First-principles data

LuFeO3 (R-3c) by DFT-r2SCAN → E_form -2.61 eV atom⁻¹
Mg6S5Se (P-3m1) by WC (remark: doubtful: it includes the strain energy of another functional's geometry) → E_form -1.47 eV atom⁻¹
PtAl4Ga (P4/mmm) by optB88-vdW → E_form -0.53 eV atom⁻¹
MgZn2S3 (R3m) by DFT (LDA) (remark: doubtful: it includes the strain energy of another functional's geometry) → E_form -1.08 eV atom⁻¹
MgAg2SiSe4 (Pmn21) by DFT-PBEsol → E_form -0.48 eV atom⁻¹
HfZr3Pd6Ag2 (I4mm) by DFT-r2SCAN → E_form -0.66 eV atom⁻¹
W3Ta (R-3m) by PET-OMat-S (machine-learned potential) → E_form -0.08 eV atom⁻¹
InGaSSe (R3m) by r2SCAN+D4 → E_form -0.69 eV atom⁻¹
M'-type lutetium tantalate by DFT-PBEsol → E_form -3.29 eV atom⁻¹
AgPSnS4 (Imma) by PET-OMAD-S (machine-learned potential) → E_form -0.20 eV atom⁻¹
Ba2AuO3 (Immm) by DFT (LDA) → E_form -2.27 eV atom⁻¹
TaB2 (Pmmn) by PET-OMAD-S (machine-learned potential) → E_form -0.39 eV atom⁻¹ [measured: TaB2 (P6/mmm): formation enthalpy = -188.7 kJ/mol (298 K, fluorine bomb calorimetry)]